Calculated properties

Q: What does GW (G0W0 from r²SCAN) give for Sr3CdPtO6 (R-3c)?
A: The calculated band-gap energy is 3.54 eV.

Task: estimate the GGA-PBEsol result for HgCd3Se2Te2 (R3m) (on the lattice of HgZn3Se2Te2).
Answer: calculated band-gap energy 0.00 eV

Q: What does DFT-LDA give for Ta3CrAl2C2 (#156) (under biaxial strain of +3% in the (0001) plane, other dimensions fixed)?
A: The calculated band-gap energy is 0.00 eV.

Task: estimate the evGW0@r²SCAN result for carbon dioxide (#136).
Answer: calculated band-gap energy 11.05 eV

Task: estimate the DD-r²SCANH result for LiZrRhGe (#216).
Answer: calculated band-gap energy 2.06 eV

Task: estimate the HSE result for CaCoSb2 (P4/nmm) (at 8 GPa).
Answer: calculated band-gap energy 0.00 eV

Q: What does GGA-PBEsol give for Mg2La2Pt3 (#166)?
A: The calculated band-gap energy is 0.00 eV.

Task: estimate the r²SCAN+rVV10 result for Na6CrFeSi2C2O14 (Pm) (+2.25% shear strain between [010] and [100]) (remark: not the ground state).
Answer: calculated band-gap energy 1.47 eV

Task: estimate the r²SCAN-L result for Hg2Zn2S3Te (P4mm).
Answer: calculated band-gap energy 0.00 eV

Q: What does DD-r²SCANH give for Zn2SSe (#122)?
A: The calculated band-gap energy is 3.25 eV.

Q: What does DFT-LDA give for Ge2S3Se (#6) (remark: doubtful: the gap is so narrow that the bands may be crossed or inverted)?
A: The calculated band-gap energy is 0.09 eV.

Task: estimate the DD-r²SCANH result for SrGeP2O8 (C2/m) (+1.2% biaxial strain in the (001) plane).
Answer: calculated band-gap energy 8.35 eV

Task: estimate the HSEsol result for carbon diselenide (#136) (pressure: 1.5 GPa).
Answer: calculated band-gap energy 2.29 eV

Task: estimate the r²SCAN0 result for chalcopyrite magnesium silicon arsenide (biaxially strained by -1.5% in the (100) plane).
Answer: calculated band-gap energy 2.56 eV
In experiments on unstrained MgSiAs2 (I-42d), the optical gap is 1.83 eV (at an unstated temperature).

Task: estimate the SOGGA result for Pb2HfNbSe6 (#123).
Answer: calculated band-gap energy 0.00 eV

Q: What does HSE give for Ga3AsBi2 (#123)?
A: The calculated band-gap energy is 0.00 eV.

Task: estimate the DFT-LDA result for Ga7P2AsSb4 (#160).
Answer: calculated band-gap energy 0.00 eV

Task: estimate the r²SCAN result for Ba2Mg6Si2Ge (#46).
Answer: calculated band-gap energy 0.00 eV

Q: What does HSE give for Cu2ZnSnS4 (Fmm2)?
A: The calculated band-gap energy is 1.20 eV.

Task: estimate the PBEsol+DMFT result for TiSnTaS6 (R3) (-0.8% biaxial strain in the (0001) plane).
Answer: calculated band-gap energy 0.00 eV

Q: What does GGA-PBEsol give for Mo3Ag (#223)?
A: The calculated band-gap energy is 0.00 eV.

Task: estimate the TASK result for Cd2Pb2Se3Te (#156) (in the unit cell of Cd2Hg2Se3Te).
Answer: calculated band-gap energy 1.50 eV

Task: estimate the vdW-DF-cx result for CdZn4Se3Te2 (#8) (biaxially strained by +1.6% in the (001) plane).
Answer: calculated band-gap energy 0.61 eV

Q: What does HSEsol give for TiZr3SSe7 (#156) (biaxially strained by +2.4% in the (0001) plane)?
A: The calculated band-gap energy is 0.83 eV.

Q: What does LDA (VWN) give for Hf4C3N (#65)?
A: The calculated band-gap energy is 0.00 eV.

Task: estimate the HSE06+D3(BJ) result for WMo2S2Se4 (#156).
Answer: calculated band-gap energy 1.21 eV

Task: estimate the PBEsol+DMFT result for Ta2MoS4Se2 (P-6m2) (+3% biaxial strain in the (0001) plane).
Answer: calculated band-gap energy 0.00 eV

Q: What does r²SCAN+rVV10 give for RuNiCoGa (#216)?
A: The calculated band-gap energy is 0.00 eV.

Q: What does HSE12s give for TaNbS4 (#164) (biaxially strained by +2% in the (0001) plane)?
A: The calculated band-gap energy is 0.00 eV.

Q: What does r²SCAN+D3(BJ)-ATM give for C3H7NO2Te (#19)?
A: The calculated band-gap energy is 3.70 eV.

Task: estimate the GGA-PBEsol result for Mg8Ag6AlIn (#139).
Answer: calculated band-gap energy 0.00 eV

Task: estimate the rVV10 result for TaMnSe5 (#11) (remark: not the ground state).
Answer: calculated band-gap energy 0.00 eV